DFT results

- (010) NaLa(CO3)2 surface (Pmc2_1): r2SCAN+rVV10 surface energy 0.95 J/m^2
- Be2SeS (P-4m2): r²SCAN total magnetic moment per atom 0.00 μB per atom
- Y2Ni12Ge7 (P-6): r²SCAN compression modulus 160 GPa
- BiNiO3 (P2_1/c): r²SCAN formation energy from the elements -1.14 eV per atom
- ordered Sn0.25Ge0.75Te (R3m): r2SCAN+rVV10 rigidity modulus 24.1 GPa, Young's modulus (Y) 59 GPa; vs experiment: Sn0.25Ge0.75Te (alloy, R3m): shear modulus 16.5 GPa (resonant ultrasound spectroscopy at room temperature), Young's modulus 42.9 GPa (resonant ultrasound spectroscopy at room temperature)
- BaNi2(AsO4)2 (R-3): r2SCAN+U largest local moment 1.71 μ_B, net magnetization 0.00 T, energy gain of the FM state over the most stable alternative spin configuration -4 meV per magnetic atom; vs experiment: ordered moment 2 μB (for Ni, 4.2 K, neutron diffraction)
- Nb3MoSe8 (Pm): rev-vdW-DF2 formation energy from the elements -0.82 eV per atom
- ScGaO3 (P63/mmc): r²SCAN formation energy from the elements -2.96 eV per atom